First-principles data

Pd₂LaSb₂ (#129)
functional: DFT (r2SCAN)
lattice constant a: 4.679 Å
lattice constant c: 10.494 Å
lab value: a = 4.568, c = 10.266 Å (CaBe2Ge2 type, polycrystal, x-ray diffraction)

wurtzite GaN alloyed with Y at 16.7% of the cation sites, (0001)-oriented film at +1% biaxial strain, single Ga₄₀Y₈N₄₈ special quasirandom structure
functional: r2SCAN+rVV10
remark: not checked against measurements
lattice constant a: 3.317 Å
lattice constant c: 5.204 Å

Sc,Ta-codoped polar orthorhombic ZrO₂ (Pca2₁) with 12.5% Sc and 12.5% Ta on the cation sites, fully relaxed, single Zr₂₄Sc₄Ta₄O₆₄ SQS
functional: DFT (r2SCAN)
remark: not checked against measurements
lattice constant a: 5.263 Å
lattice constant b: 5.038 Å
lattice constant c: 5.071 Å

h-BN-like GaN with 33.3% Lu substitution on the cation sublattice, layers constrained to be planar, fully relaxed, single Ga₃₂Lu₁₆N₄₈ SQS
functional: DFT (PBEsol)
remark: not checked against measurements
lattice constant a: 3.511 Å
lattice constant c: 4.671 Å

anatase TiO₂ supercell of 12 formula units with 2 Ti replaced by Lu and 1 O vacancy, relaxed to zero stress, lowest-energy configuration sampled, SG P1, axes as in ideal anatase, a ≤ b
functional: r2SCAN+rVV10
remark: not checked against measurements
lattice constant a: 3.783 Å
lattice constant b: 3.857 Å
lattice constant c: 9.937 Å
volume per formula unit: 36.25 Å³
largest deviation of a cell angle from 90°: 0.4 degrees

anatase TiO2, (100) film at -1% biaxial strain, space group Imma, the ideal anatase cell's axes
functional: DFT (PBEsol)
remark: not checked against measurements
lattice constant a: 3.802 Å
lattice constant b: 3.732 Å
lattice constant c: 9.457 Å
volume per formula unit: 33.55 Å³

wurtzite GaN with Ca on 8.33% of the cation sites and Ti on 8.33% of the cation sites, stress-free, one quasi-random Ga40Ca4Ti4N48 cell
functional: DFT (PBEsol)
remark: not checked against measurements
lattice constant a: 3.242 Å
lattice constant c: 5.210 Å

cubic zinc-blende AlN with 8.33% of the cations substituted by In, fully relaxed, single Al₄₄In₄N₄₈ SQS
functional: r2SCAN+rVV10
remark: not checked against measurements
lattice constant a: 4.415 Å

hexagonal wurtzite AlN with a cation-site Si fraction of 4.17% and an anion-site C fraction of 4.17%, fully relaxed, single Al₄₆Si₂C₂N₄₆ SQS
functional: r2SCAN+rVV10
remark: not checked against measurements
lattice constant a: 3.104 Å
lattice constant c: 4.974 Å

zinc blende Al0.67Sc0.33N with Ca on 8.33% of the cation sites and O on 8.33% of the anion sites, stress-free, one quasi-random Al28Sc16Ca4N44O4 cell
functional: r2SCAN+rVV10
remark: not checked against measurements
lattice constant a: 4.592 Å

(111) rs-SrO/rs-BaO SL, alternating slabs of 1 and 1 cation planes, no applied stress, R3̄m, pseudocubic basis (a ≤ b ≤ c)
functional: DFT (LDA)
remark: not checked against measurements
lattice constant a: 5.254 Å
lattice constant b: 5.254 Å
lattice constant c: 5.254 Å
volume per formula unit: 36.25 Å³
largest deviation of a cell angle from 90°: 0.3 degrees

rutile TiO₂ supercell (16 formula units) containing 2 interstitial H plus 1 Ba substituting for Ti, most stable of the configurations tested, unstressed P1 structure, axes as in ideal rutile with a ≤ b
functional: r2SCAN+rVV10
remark: not checked against measurements; the rutile cell is partly reconstructed; the rutile cell can't hold a distortion that may lower it
lattice constant a: 4.632 Å
lattice constant b: 4.761 Å
lattice constant c: 3.025 Å
volume per formula unit: 33.30 Å³
largest deviation of a cell angle from 90°: 3.2 degrees

cubic zinc-blende ZnO with 50% of the cations substituted by Cd, fully relaxed, single Zn₂₄Cd₂₄O₄₈ SQS
functional: DFT (PBEsol)
remark: not checked against measurements
lattice constant a: 4.790 Å

wz-GaN:Ca,Ti with 12.5% Ca and 12.5% Ti as percentages of all cation sites, fully relaxed, single Ga₃₆Ca₆Ti₆N₄₈ SQS
functional: DFT (PBEsol)
remark: not checked against measurements
lattice constant a: 3.275 Å
lattice constant c: 5.223 Å

wurtzite AlN alloyed with Sc at 33.3% of the cation sites, (0001)-oriented film at +1% biaxial strain, single Al₃₂Sc₁₆N₄₈ special quasirandom structure
functional: DFT (r2SCAN)
remark: not checked against measurements
lattice constant a: 3.296 Å
lattice constant c: 4.950 Å

wurtzite AlN with Zn on 12.5% of the cation sites and Sn on 12.5% of the cation sites, stress-free, one quasi-random Al36Zn6Sn6N48 cell
functional: r2SCAN+rVV10
remark: not checked against measurements
lattice constant a: 3.171 Å
lattice constant c: 5.095 Å

wurtzite AlN with Zn on 4.17% of the cation sites and Si on 4.17% of the cation sites, stress-free, one quasi-random Al44Zn2Si2N48 cell
functional: hybrid DFT (HSE06)
remark: not checked against measurements
lattice constant a: 3.103 Å
lattice constant c: 4.976 Å

cubic zinc-blende AlN with 66.7% of the cations substituted by Ga, fully relaxed, single Ga₃₂Al₁₆N₄₈ SQS
functional: DFT (PBEsol)
lattice constant a: 4.457 Å

hexagonal layered ZnO with the atomic layers fixed flat, +2% biaxial strain relative to the wurtzite phase's (0001) plane
functional: DFT (r2SCAN)
remark: not checked against measurements
lattice constant a: 3.300 Å
lattice constant c: 4.716 Å

Ruddlesden-Popper-type Ca₄Zr₃O₁₀, stress-free P21/c structure, axes of the undistorted Ruddlesden-Popper cell, a ≤ b
functional: DFT (PBEsol)
remark: the Ruddlesden-Popper cell can't hold tilts that may lower it
lattice constant a: 4.016 Å
lattice constant b: 4.016 Å
lattice constant c: 27.800 Å
volume per formula unit: 224.06 Å³

Hf₀.₅Zr₀.₅O₂ (Pca2₁), (101)-oriented film at -2% biaxial strain, single Hf₁₆Zr₁₆O₆₄ special quasirandom structure
functional: DFT (PBEsol)
remark: not checked against measurements
lattice constant a: 5.242 Å
lattice constant b: 4.934 Å
lattice constant c: 5.049 Å

polar orthorhombic (Pca21) ZrO2 with Dy on 6.25% of the cation sites and compensating vacancies on 1.56% of the O sites, stress-free, one quasi-random Zr30Dy2O63 cell
functional: r2SCAN+rVV10
remark: not checked against measurements
lattice constant a: 5.283 Å
lattice constant b: 5.077 Å
lattice constant c: 5.112 Å

Pca21-phase Hf₀.₅Zr₀.₅O₂ with germanium on 3.12% of its cation sites and charge-uncompensated vacancies on 1.56% of its O sites, fully relaxed, single Zr₁₆Hf₁₅GeO₆₃ SQS
functional: hybrid DFT (HSE06)
remark: not checked against measurements
lattice constant a: 5.265 Å
lattice constant b: 5.041 Å
lattice constant c: 5.086 Å

AlB2 (P6/mmm)
functional: RPBE
lattice constant a: 3.024 Å
lattice constant c: 3.315 Å
lab value: a = 3.005, c = 3.253 Å (X-ray powder diffraction)